Simulation summary

| formula | space group | case | functional | remark | result | measured |
|---|---|---|---|---|---|---|
| YGa4AlP6 | P3m1 | - | vdW-DF3-opt1 | - | hole effective mass (harmonic mean over directions) 0.345 m0 | - |
| GaAsO4 | I-4 | - | r2SCAN | without LO-TO splitting | highest optical phonon frequency at Γ 921 1/cm | - |
| ordered Sn0.5Ge0.25Si0.25 | P3m1 | +1.5% biaxial strain in the (11-20) plane | rSCAN | - | electronic density of states near the Fermi level (within about 0.2 eV) 0.206 states/eV per atom; average Fermi velocity 4.576 10⁵ m/s | - |
| ordered Mg0.4Zn0.6S0.2Te0.8 | R3m | +0.5% biaxial strain in the (11-20) plane | rev-vdW-DF2 | - | calculated VBM–CBM gap 1.00 eV | - |
| double perovskite Ca3WO6 | - | +1.2% biaxial strain in the (100) plane | HSE06 | - | calculated lowest direct band-gap energy E_dir 4.968 eV; energy difference ΔE with respect to the unstrained lattice 2.814 meV/atom; mean in-plane normal stress in the tension-positive convention 2.885 GPa | - |
| Y2TiAl9 | P-3m1 | - | HSE06 | - | electronic density of states near the Fermi level (within about 0.4 eV) 0.263 states/eV per atom | - |
| ordered AlP0.75As0.25 | P-4m2 | - | PBEsol | - | calculated VBM–CBM gap 1.26 eV | - |
| Ba2Mg3In | R-3m | - | r2SCAN | - | volume 32.7 Å³/atom | - |
| TaAl4 | R-3m | - | AM05 | - | volume 16.5 Å³/atom | - |
| CoSi2 | I4/mcm | - | PBEsol | - | lowest optical-branch frequency at the BZ center (negative for an imaginary mode) 175.3 1/cm | - |
| WC-type ZrS | P-6m2 | - | PET-OMAD-S (machine-learned potential) | - | volume 17.3 Å³/atom | ZrS (P4/nmm): volume = 19.88 Å³/atom (diffraction) |
| Zr3In | Pm-3n | - | LDA | - | volume 20.9 Å³/atom | Zr3In (Pm-3m): volume = 22.18 Å³/atom (diffraction) |